Computed values

When AgSeO3 (space group P-1, #2) is calculated with rVV10, the min. optical phonon freq. at Γ (imag. as negative) is 65.38 1/cm. We ran LDA on LaPdGaN (space group P4/nmm) and found that its D(E) averaged from about 0.2 eV below to about 0.2 eV above E_F is 0.312 states/eV per atom. When Li4Cu (space group I4/mmm) is calculated with MACE-MPA-0 (machine-learned potential) (remark: without LO-TO splitting), the highest optical phonon frequency at Γ is 341 1/cm. We ran PET-OMat-S (machine-learned potential) on ScNbRh4 (space group F-43m) (remark: without LO-TO splitting) and found that its highest optical phonon frequency at Γ is 323 1/cm. When HfInN2 (space group P4/mmm, #123) is calculated with SCAN (remark: doubtful: it includes the strain energy of another functional's geometry), the excess enthalpy over a mechanical mixture of Fm-3m HfN and Fm-3m InN is 207.8 meV per atom. When rock-salt MgS (space group Fm-3m, #225) is calculated with PET-OMAD-S+D3(BJ) (machine-learned potential), the cell volume per atom is 16.7 Å3/atom. Measurements on MgS (Fm-3m) find a volume of 17.61 Å³/atom (diffraction). We ran PBEsol on HgZnSTe (space group I212121) and found that its B_0 is 55 GPa. When K2ScInO4 (space group P2/m, #10) is calculated with PBEsol, the theoretical E_g is 2.95 eV. When SrCa2As2 (space group P-3m1, #164) is calculated with r²SCAN (remark: without LO-TO splitting), the highest optical phonon frequency at Γ is 219 1/cm. We ran r²SCAN on Nb8Ag (space group I4/mmm, #139) (+1% biaxial strain in the (001) plane, other dimensions held) (remark: without LO-TO splitting) and found that its highest optical phonon frequency at Γ is 220 1/cm. We ran PBEsol on InB3Sb2As2 (space group Amm2, #38) and found that its cell volume per atom is 19.0 Å3/atom. When AlBr2I (space group P-1, #2) (at 2 GPa) is calculated with HSE06+D3, the theoretical E_g is 4.32 eV. When InAlAsSb (space group Pmm2, #25) (-2.4% biaxial strain in the (100) plane) is calculated with r²SCAN, the strain energy per atom is 12.34 meV per atom and the average in-plane normal stress (+ tensile, − compressive) is -2.896 GPa. We ran optB88-vdW on Ti3HfC2N2 (space group Cmmm, #65) and found that its D(E) averaged from about 0.2 eV below to about 0.2 eV above E_F is 0.333 states/eV per atom. We ran HSE12s on Zr2Zn3Ga (space group Pmm2, #25) and found that its theoretical E_g is 0.00 eV. We ran HISS on CaZnGa2Al (space group I-4m2, #119) (+1.5% biaxial strain in the (001) plane) and found that its cell volume per atom is 19.8 Å3/atom.